Calculated properties

- In3Al4P4Bi3 in R3m: DFT-r2SCAN computed energy gap 0.0 eV
- RhCo7 in No. 187: DFT-r2SCAN net magnetization 1.7 μB/atom
- Cu5AuAgIn5 in No. 8: SevenNet-l3i5 (machine-learned potential) volume 19 Å3/atom
- HfV2C2 in R-3m, -1.5% uniaxial strain along [11-20]: DFT-PBEsol density of states within about 0.2 eV of the Fermi energy 0.410 states/eV per atom, E_strain 2.957 meV/atom, uniaxial stress (+ tensile, − compressive) -5.724 GPa
- ordered In0.5Al0.5P0.25As0.75 in No. 35, under biaxial strain of +3% in the (001) plane: DFT-r2SCAN computed minimum direct band gap 1.294 eV
- Cu2Ni2TeO6 in No. 12: DFT-r2SCAN unit-cell parameter a 5.360 angstrom, unit-cell parameter b 8.832 angstrom, lattice constant c 5.524 angstrom, density 6.339 g/cc, mean NN distance 2.011 angstrom, conventional-cell β 110.3 degrees
- InTaO4 in Cmcm, -2.4% biaxial strain in the (001) plane, other dimensions held: M06-SX computed minimum direct band gap 5.604 eV
- ZrS2, isolated sheet: DFT-PBEsol average in-plane Young's modulus of the sheet 75.73 N/m
- wolframite-type GaTaO4 in No. 13: DD-RSH-CAM computed minimum direct band gap 6.658 eV
- Cs2PoI6 in No. 225, under biaxial strain of +3% in the (110) plane: optB88-vdW volume 50 Å3/atom [experimental value: unstrained Cs2PoI6 (Fm-3m): volume = 45.52 Å³/atom (diffraction)]
- inverse Heusler Fe2CoGe, uniaxial strain ε = -1% along [001]: PBEsol+DMFT largest paramagnetic-state d-shell local moment at long times 2.443 μ_B, largest instantaneous d-shell moment m_inst 2.673 μ_B
- K2MnCl4Br2 in No. 139, uniaxial strain ε = +2.4% along [001]: PBEsol+SOC net magnetization 0.3 μB/atom
- YHf4Mn5 in No. 123: DFT-PBEsol unit-cell parameter a 3.172 angstrom, lattice constant c 16.00 angstrom, density 11.11 g/cc, mean NN distance 2.723 angstrom
- CaHfNb2O8 in No. 119: DFT-r2SCAN onset of the high-absorption region (α ≥ 10/μm) 4.834 eV, R at 589 nm 13.30 %, index of refraction at 589 nm 2.148, k at 589 nm 0.000, index of refraction at 193 nm 2.417, k at 193 nm 1.006
- HfNb2N in P4/nmm: DFT-PBEsol (remark: without LO-TO splitting) highest phonon wavenumber at q = 0 (without LO–TO splitting) 556 cm⁻¹
- Ru7Ir in No. 123: DFT-PBEsol ΔEf 0.5 eV atom⁻¹
- stannite-type Cu2ZnGeTe4, +1% (110) biaxial strain, out-of-plane dimension fixed: N12 E_strain 1.583 meV/atom, half-trace of the in-plane stress tensor (compression negative) 1.150 GPa
- LuVNO in No. 123: DFT-r2SCAN (remark: doubtful) hole effective mass mh* harmonically averaged over directions 0.677 m0
- MgMo5Se8 in F-43m: DFT-r2SCAN computed minimum direct band gap 0.334 eV
- AlRhH6 in No. 166: DFT-PBEsol density of states within about 0.2 eV of the Fermi energy 0.141 states/eV per atom
- CdAg3 in No. 194, under biaxial strain of -0.75% in the (0001) plane: DFT-HSE06 density of states within about 0.2 eV of the Fermi energy 0.190 states/eV per atom
- MoFeGa in No. 107: HSEsol (remark: doubtful) lowest optical phonon frequency at Γ (imaginary shown as negative) 194.0 cm⁻¹
- Co5Si in P-3m1: MACE-MPA-0 (machine-learned potential) B0 224 GPa
- Hf5Mn4Cu in P4/mmm, -2.4% uniaxial strain along [110]: PBEsol+DMFT largest paramagnetic-state d-shell local moment at long times 0.756 μ_B, largest instantaneous d-shell moment m_inst 2.025 μ_B, quasiparticle mass renormalization 1.442